Computed values

Within HSE06@PBE, Mg6S3Te2Se [P31m] is found to have a theoretical minimum direct energy gap of 2.734 eV.

The (111) face of cubic Ag2O [Pn-3m] (10.9 Å thick) was studied in GGA-PBEsol, where its valence band maximum below the vacuum level equals 5.04 eV.

Within PET-OMat-S (machine-learned potential), monoclinic InAlPAs [C2] is found to have a volume of 24.8 Å³ per atom.

Within PBE+D3(BJ), monoclinic ZrSnS2Se2 [P2/m] is found to have a volume of 23.8 Å³ per atom.

Within GGA-PBE, cubic Laves phase NbCo2 (remark: doubtful) is found to have a maximum local spin moment of 0.137 Bohr magnetons.

Within r²SCAN, monoclinic GaAl5Sb4As2 [Pm] is found to have a D_calc of 4.300 g/cm^3, a ⟨dNN⟩ of 2.536 angstrom, a unit cell dimension a of 5.997 angstrom, a b lattice parameter of 4.248 angstrom, a c lattice constant of 12.76 angstrom and a β (conventional cell) of 90.02 °.

Li_i× in monoclinic InGa2AlO6 [Cm] (30-atom supercell) was studied in PW91, where its theoretical max. energy gap near EF equals 1.979 eV and its theoretical HOMO-LUMO gap equals 0.000 eV.

Within PET-MAD-S 1.6 (machine-learned potential), rhombohedral ordered Hf0.5Ti0.5H2 [R-3m] is found to have a volume of 8.0 Å³ per atom.

In experiments on bulk LiCl (Fm-3m), the band gap is 9.4 eV. The (001) surface of rock-salt LiCl [Fm-3m] (7.6 Å film) was studied in PBE+D3(BJ), where its theoretical band-gap energy equals 6.41 eV.

orthorhombic GaAl2BN4 [Aem2] was studied in MACE-MPA-0 (machine-learned potential), where its volume equals 9.6 Å³ per atom.

Cl substituting for N in rock-salt TiN [Fm-3m] (1 in 16) was studied in GGA-PBE, where its unit cell dimension a equals 4.308 angstrom, its average nearest-neighbor distance at the 6-coordinate dopant site equals 2.396 angstrom and its relative variation of the volume per atom equals 4.211 %.

Fe substituting for Mo in WMoS3Se [P3m1] (1 in 4) was studied in r2SCAN+rVV10, where its substitutional energy equals 3.23 eV.